Calculated properties

Experiment gives undoped BaZrO3 (Pm-3m) a band gap of 5.02 eV (powder, diffuse reflectance). With r²SCAN, we obtain for hydrogen substituting for oxygen in cubic BaZrO3 (sublattice concentration 1/24) a calculated widest gap near the Fermi level of 3.785 eV and a calculated gap between filled and empty levels of 0.000 eV.
Calculations on B20 CoSi (space group P213) with HSE yield a calculated widest gap near the Fermi level of 0.215 eV and a calculated gap between filled and empty levels of 0.000 eV.
Calculations on zinc substituting for gallium (site 4 of 4) in Ga4AlP4Sb (space group Cm, #8) (sublattice concentration 1/12) with r²SCAN yield a calculated widest gap near the Fermi level of 1.020 eV and a calculated gap between filled and empty levels of 0.000 eV.
With HSE, we obtain for Li2SrSe2 (space group P-3m1) a calculated widest gap near the Fermi level of 3.838 eV and a calculated gap between filled and empty levels of 3.838 eV.
With r²SCAN, we obtain for Bi substituting for Mn in Cs2MnSnTe4 (space group P-1) (1 in 4) a calculated widest gap near the Fermi level of 0.790 eV and a calculated gap between filled and empty levels of 0.080 eV.
When undoped Mg3V2O8 (Cmce) is measured, the optical gap is 3.85 eV (fundamental absorption boundary, optical absorption). Calculations on ruthenium substituting for vanadium in Mg3V2O8 (space group Cmce, #64) (sublattice concentration 1/4) with HSE yield a calculated widest gap near the Fermi level of 1.791 eV, a calculated gap between filled and empty levels of 1.791 eV, a net spin moment of the cell of 1 μB and a largest spin moment on one atom of 0.513 μB.
With HSE, we obtain for Mn substituting for Pb in PbSe2 (space group I4/mcm) (1 in 8) a calculated widest gap near the Fermi level of 0.485 eV, a calculated gap between filled and empty levels of 0.485 eV, a net spin moment of the cell of 5 μB and a largest spin moment on one atom of 4.551 μB.
Calculations on arsenic substituting for sulfur (next to 3 Ba and 3 Ca) in Ba2CaS3 (space group P-3m1, #164) (sublattice concentration 1/12) with B3LYP (remark: doubtful) yield a calculated widest gap near the Fermi level of 1.372 eV.
With HSE, we obtain for a neutral copper interstitial in Cr3AgO8 (space group P-1, #2) (36 atoms/cell) (remark: doubtful) a calculated widest gap near the Fermi level of 1.284 eV.
Calculations on gadolinium substituting for indium in InSiTe3 (space group P-31m, #162) (sublattice concentration 1/6) with HSE06+D3(BJ) yield a calculated widest gap near the Fermi level of 0.877 eV, a calculated gap between filled and empty levels of 0.877 eV, a net spin moment of the cell of 7 μB and a largest spin moment on one atom of 7.072 μB.
With r²SCAN, we obtain for Cu4I3Cl (space group P-43m) a calculated widest gap near the Fermi level of 1.356 eV and a calculated gap between filled and empty levels of 1.356 eV.
Calculations on cadmium substituting for mercury (site 5 of 5) in Hg5Zn2Se2Te5 (space group Cm, #8) (sublattice concentration 1/15) with r²SCAN50 yield a calculated widest gap near the Fermi level of 2.091 eV and a calculated gap between filled and empty levels of 2.091 eV.
With HSE, we obtain for a neutral N vacancy (site 2 of 8) in GaAl4B3N8 (space group Cm) (32-atom cell) a calculated widest gap near the Fermi level of 1.432 eV, a calculated gap between filled and empty levels of 0.992 eV, a net spin moment of the cell of 1 μB and a largest spin moment on one atom of 0.132 μB.
Calculations on gallium substituting for tin in Cd2SnSiO6 (space group R3, #146) (sublattice concentration 1/4) with HSE yield a calculated widest gap near the Fermi level of 2.873 eV, a net spin moment of the cell of 1 μB and a largest spin moment on one atom of 0.128 μB.
With PBEsol+D3(BJ), we obtain for CaSn2S5 (space group Pmmn) a calculated widest gap near the Fermi level of 1.126 eV and a calculated gap between filled and empty levels of 1.126 eV.
With r²SCAN, we obtain for a neutral N vacancy in PtNiC6N6 (space group Fm-3m) (28-atom cell) (remark: doubtful: two programs disagree under PBEsol) a calculated widest gap near the Fermi level of 1.258 eV.
With HSE, we obtain for Sb substituting for Te (site 1 of 3) in CdZn4Se2Te3 (space group Cm) (8.33% Sb) a calculated widest gap near the Fermi level of 1.342 eV and a calculated gap between filled and empty levels of 0.000 eV.
With LDA, we obtain for an isolated sheet of Nb2Mo3S7Se3 a calculated widest gap near the Fermi level of 1.036 eV and a calculated gap between filled and empty levels of 0.099 eV.
With HISS, we obtain for a neutral cesium monovacancy in CsSnFBr2 (space group P-1, #2) (30 atoms/cell) a calculated widest gap near the Fermi level of 2.118 eV, a calculated gap between filled and empty levels of 1.409 eV, a net spin moment of the cell of 1 μB and a largest spin moment on one atom of 0.141 μB.
With rSCAN, we obtain for I substituting for Br (site 1 of 3) in Nb2Tl5S4Br9 (space group Immm) (11.1% I) a calculated widest gap near the Fermi level of 1.997 eV and a calculated gap between filled and empty levels of 1.997 eV.
Calculations on RbCd4P2As (space group R-3m, #166) with HSE yield a calculated widest gap near the Fermi level of 0.610 eV and a calculated gap between filled and empty levels of 0.610 eV.
With HSE, we obtain for mercury substituting for gallium (site 1 of 5) in Ga5AlP3As3 (space group P3m1, #156) (sublattice concentration 1/15) a calculated widest gap near the Fermi level of 1.118 eV and a calculated gap between filled and empty levels of 0.000 eV.
Calculations on strontium substituting for rubidium in Rb2LiInF6 (space group Fm-3m, #225) (sublattice concentration 1/8) with DD-r²SCANH (remark: doubtful: the moment doesn't fit the electron count, so bands are partly filled on this k-mesh) yield a calculated widest gap near the Fermi level of 9.082 eV, a calculated gap between filled and empty levels of 0.000 eV, a net spin moment of the cell of 0.750 μB and a largest spin moment on one atom of 0.035 μB.
With r²SCAN, we obtain for rubidium substituting for potassium in KCNSe (space group P2_1/c, #14) (sublattice concentration 1/8) (remark: doubtful: the cell isn't fully relaxed) a calculated widest gap near the Fermi level of 4.309 eV and a calculated gap between filled and empty levels of 4.309 eV.